{"compound": "monoclinic Y₂Mo₄O₁₅", "space_group": "P2₁/c", "method": "GGA-PBE", "calculated minimum direct band gap [eV]": 3.41}
{"compound": "ordoñezite (zinc antimonate)", "system": "on the r2SCAN structure", "method": "CAM-B3LYP", "calculated minimum direct band gap [eV]": 5.85, "experiment": "band gap 3.35 eV (powder, UV-vis diffuse reflectance)"}
{"compound": "Yb2CdS4", "space_group": "Fd-3m", "method": "B3LYP", "calculated minimum direct band gap [eV]": 1.81, "experiment": "optical gap 2.5 eV (spinel, approximate, optical absorption)"}
{"compound": "diopside (CaMgSi2O6)", "space_group": "C2/c", "method": "HSEsol", "calculated minimum direct band gap [eV]": 7.03}